Calculated properties

PbGe3STe3 in Cm by DFT (LDA) -> V/N 25.8 Å3/atom
Sr2Rh4BiSb3 in C222 by DFT-r2SCAN -> near-Fermi-level density of states (DOS, window half-width ≈ 0.4 eV) 0.646 states/eV per atom
intermetallic MgSc$_2$Sn$_2$ in P4/mbm, no. 127, (100) face, 11.1 Å thin film by DFT (LDA) (remark: doubtful: it includes the strain energy of another functional's geometry) -> surface energy γ 1.26 J/m²
Ag2HgSiSeTe3 in Cm, (010) surface, 13.1 Å film by DFT-r2SCAN -> valence band maximum below the vacuum level 5.58 eV
Zr$_2$IrP (zirconium iridium phosphide) in P2$_1$/m, no. 11, (010) face, 7.6 Å thin film by DFT-PBEsol -> near-Fermi-level density of states (DOS, window half-width ≈ 0.2 eV) 0.741 states/eV per atom
A15 Mo$_3$Ge, $\mathrm{Zn_{Ge}}$ center, 1 of 8 replaced by optB88-vdW -> near-Fermi-level density of states (DOS, window half-width ≈ 0.4 eV) 0.509 states/eV per atom
SrNiSi$_2$ (strontium nickel silicide) in R3m, no. 160, (11$\bar{2}$0) face, 7.8 Å thin film by r2SCAN+rVV10 -> surface energy γ 1.07 J/m²
Ag$_2$TeI$_4$ in I4/m, no. 87, $\mathrm{P_{Te}}$ center, 1 of 4 replaced by DFT-HSE06 -> a-axis lattice constant 8.243 Å, c 7.868 Å, average distance from the impurity site to the 4 nearest atoms 2.775 Å, atomic volume change ΔΩ/Ω$_0$ -1.167 %
intermetallic TiCrAl$_4$Ga$_2$ in P4/mmm, no. 123 by DFT-r2SCAN (remark: doubtful: it includes the strain energy of another functional's geometry) -> mixing energy relative to TiCrAl$_6$ and TiCrGa$_6$ in the P4/mmm structure -12.71 meV atom⁻¹
HfZr$_2$CoNi$_2$Al$_3$ in Amm2, no. 38 by vdW-DF3-opt2 -> near-Fermi-level density of states (DOS, window half-width ≈ 0.4 eV) 0.693 states/eV per atom, mixing energy relative to Zr$_3$CoNi$_2$Al$_3$ and Hf$_3$CoNi$_2$Al$_3$ in the P$\bar{6}$2m structure 0.225 meV atom⁻¹
Zr$_2$NbMoS$_8$ (zirconium niobium molybdenum sulfide) in Imm2, no. 44, $\mathrm{Vac_{S}}$[0] center (site 4 of 4), supercell size: 24 atoms, reference: pure elements by rMS-RPBEl (remark: doubtful: it includes the strain energy of another functional's geometry) -> defect formation energy 2.40 eV
K2Ag2TiSe4 in C222, neutral Ti vacancy, 36-atom cell by r2SCAN+rVV10 (remark: doubtful: the moment doesn't fit the electron count, so bands are partly filled on this k-mesh) -> M$_{tot}$ per cell 3.541 μ_B, maximum local spin moment 0.456 μ_B
wurtzite-derived Mg$_2$SbN$_3$ by DFT-PBEsol -> V/N 13.5 Å3/atom
α-tin monosulfide in Pnma, no. 62, $\mathrm{Rh_{Sn}}$ center, 1 of 16 replaced by r2SCAN+rVV10 -> M$_{tot}$ per cell 1 μ_B, maximum local spin moment 0.512 μ_B
Ca$_2$Pd$_2$Si (calcium palladium silicide) in Fdd2, no. 43, $\mathrm{Ta_{Ca}}$ center, 1 of 12 replaced by r2SCAN+rVV10 -> near-Fermi-level density of states (DOS, window half-width ≈ 0.4 eV) 0.472 states/eV per atom
CdSiPAs in Cc, no. 9, (010) face, 8.1 Å thin film by HISS -> conduction band minimum below the vacuum level 4.13 eV
intermetallic CaNi$_2$In$_2$ in C2/m, no. 12 by PET-OMat-S (machine-learned potential) -> Voigt–Reuss–Hill shear modulus 23.94 GPa, Young's modulus E in the Hill approximation 63.98 GPa, isotropic Poisson ratio (VRH) 0.336, speed of sound (longitudinal, polycrystalline) 3.932 km/s, isotropic aggregate V$_S$ 1.954 km/s, elastic Debye temperature θ$_D$ 238.6 K
Sr$_2$SnI$_6$ (strontium tin iodide) in C2/m, no. 12, two-dimensional structure, layer count 2 by r2SCAN+rVV10 -> valence band maximum below the vacuum level 6.30 eV
TiTaC$_2$ (titanium tantalum carbide) in P4mm, no. 99, vanadium-for-Ta substitution (site 3 of 3), 1 of 12 replaced by mBEEF -> near-Fermi-level density of states (DOS, window half-width ≈ 0.4 eV) 0.285 states/eV per atom
WNbCu6Te8 in No. 115, neutral Nb-on-Te antisite (next to 3 Cu and 1 Nb), 32-atom cell, from the pure elements by DFT-HSE06 (remark: doubtful: it includes the strain energy of another functional's geometry) -> defect formation energy 4.75 eV
Y2Ge2Bi in P4/mbm, neutral Y-on-Bi antisite, 30-atom cell by DFT-HSE06 -> near-Fermi-level density of states (DOS, window half-width ≈ 0.4 eV) 0.414 states/eV per atom
HgZnSe$_2$ (mercury zinc selenide) in Cm, no. 8, (010) face, 8.3 Å thin film by DFT-PBEsol -> valence band maximum below the vacuum level 5.50 eV
intermetallic W$_6$Ag in R$\bar{3}$, no. 148, (10$\bar{1}$1) face, 7.8 Å thin film by vdW-DF-cx -> workfunction 4.01 eV
MgGa$_2$Se$_2$Te$_2$ in C2, no. 5 by DFT-HSE06 -> ΔH$_f$ -0.76 eV atom⁻¹
BaNiGe (barium nickel germanide) in Cmce, no. 64, (001) face, 15.4 Å thin film by DFT-HSE06 -> calculated band gap E$_g$ 0.00 eV
Gd$_2$SiO$_5$ (gadolinium oxyorthosilicate) in P2$_1$/c, no. 14 by DFT-r2SCAN -> calculated largest gap near E$_F$ 4.630 eV, calculated gap between the highest occupied and lowest unoccupied levels 4.630 eV [observed: band gap = 5.95 eV]
MgZnS$_2$ (magnesium zinc sulfide) in Pmc2$_1$, no. 26 by GLLB-SC -> calculated largest gap near E$_F$ 4.674 eV, calculated gap between the highest occupied and lowest unoccupied levels 4.674 eV
L12 NbRh$_3$, (111) face, 6.7 Å thin film by DFT-PBEsol -> surface energy γ 2.72 J/m²
La3Ir2 in R-3, Gd substituting for La (14-fold site), 1 in 18 by rev-vdW-DF2+U+SOC -> near-Fermi-level density of states (DOS, window half-width ≈ 0.4 eV) 0.778 states/eV per atom, M$_{tot}$ per cell 7.189 μ_B, maximum local spin moment 6.884 μ_B, highest atom-resolved orbital moment m$_L$ in absolute value 0.007 μ_B
Ca$_3$RhIn$_3$Ge$_2$ (calcium rhodium indium germanide) in P$\bar{6}$2m, no. 189 by MACE-MPA-0 (machine-learned potential) -> ΔH$_f$ -0.58 eV atom⁻¹
Sn2La3BiPb2O12 in R3 by DFT-PBEsol -> hole eff. mass (directional harmonic avg.) 1.818 m_e
MnRu$_2$As (manganese ruthenium arsenide) in P4/mmm, no. 123, $\mathrm{Vac_{Mn}}$[0] center, supercell size: 32 atoms, reference: pure elements by DFT-r2SCAN -> defect formation energy 1.42 eV